DFT results

DFT-HSE06 gives Ga4Pb4GeS12 (P-421c) (biaxially strained by +3.6% in the (001) plane) a lattice constant a of 13.30 Å, a lattice constant c of 6.123 Å, a density of 4.797 g/cm³, a mean distance to the nearest neighbour of 2.381 Å, a shortest distance from Pb to its first shell of neighbours of 2.811 Å and a longest distance from Pb to its first shell of neighbours of 3.845 Å. Experiment gives unstrained Ga4Pb4GeS12 (P-421c) a = 12.673, c = 6.128 Å. Experiment gives unstrained Ga4Pb4GeS12 (tetragonal, P-421c) a density of 5.281 g/cm³ (calculated from X-ray cell).
DFT-PBEsol gives AlFeRu2 (Fm-3m) (FM configuration) a lattice constant a of 5.899 Å, a density of 9.221 g/cm³ and a mean distance to the nearest neighbour of 2.554 Å.
DFT-r2SCAN predicts that ScGe3O6H3 (R3m) (at 6 GPa) has a lattice constant a of 10.98 Å, a lattice constant c of 4.460 Å, a density of 3.871 g/cm³, a mean distance to the nearest neighbour of 1.402 Å, a shortest distance from Sc to its first shell of neighbours of 2.006 Å and a longest distance from Sc to its first shell of neighbours of 2.193 Å.
DFT-r2SCAN predicts that Sr2LuInTe4 (P2/m) (at 2 GPa) has a lattice constant a of 7.678 Å, a lattice constant b of 4.524 Å, a lattice constant c of 8.087 Å, a density of 6.087 g/cm³, a mean distance to the nearest neighbour of 3.129 Å and a shortest distance from In to its first shell of neighbours of 3.201 Å.
DFT-r2SCAN predicts that Sn2Y (Cmcm) (biaxially strained by +1.2% in the (001) plane) has a lattice constant a of 4.458 Å, a lattice constant b of 16.80 Å, a lattice constant c of 4.290 Å, a density of 6.745 g/cm³, a mean distance to the nearest neighbour of 3.072 Å and a shortest distance from Y to its first shell of neighbours of 3.167 Å. As measured, Sn2Y (Cmcm) has a = 4.398, b = 16.32, c = 4.304 Å (on the paper's own axes).
r²SCAN+rVV10 gives H4NiO2I2 (Pmna) (at 2.5 GPa) a lattice constant a of 8.496 Å, a lattice constant b of 3.881 Å, a lattice constant c of 7.729 Å, a density of 4.542 g/cm³, a mean distance to the nearest neighbour of 1.437 Å and a mean distance from the Ni site to its 2 nearest neighbours of 1.992 Å.
DFT-PBEsol gives Ni2PtCo2Mn3 (Fmm2) (biaxially strained by -1.2% in the (001) plane) (remark: doubtful) a lattice constant a of 6.965 Å, a lattice constant b of 7.037 Å, a lattice constant c of 7.382 Å, a density of 10.93 g/cm³, a mean distance to the nearest neighbour of 2.454 Å and a shortest distance from Pt to its first shell of neighbours of 2.476 Å.
DFT-HSE06 predicts that CdCN2 (cadmium carbodiimide) (R-3m) (biaxially strained by -1.6% in the (0001) plane) has a lattice constant a of 3.520 Å, a lattice constant c of 14.67 Å, a density of 4.824 g/cm³, a mean distance to the nearest neighbour of 1.511 Å, a shortest distance from N to its first shell of neighbours of 1.224 Å and a longest distance from N to its first shell of neighbours of 1.224 Å. In experiments on unstrained CdCN2 (R-3m), a = 3.532, c = 14.555 Å (diffraction).